Calculated properties

| formula | symmetry | case | method | theoretical smallest direct gap [eV] | lab value |
|---|---|---|---|---|---|
| Ba2BiTaO6 | C2/m | +3% biaxial strain in the (100) plane, other dimensions held | HSE06 | 3.584 | Ba2BiTaO6 (R-3): band gap = 3.2 eV (film, 40 nm, optical absorption) |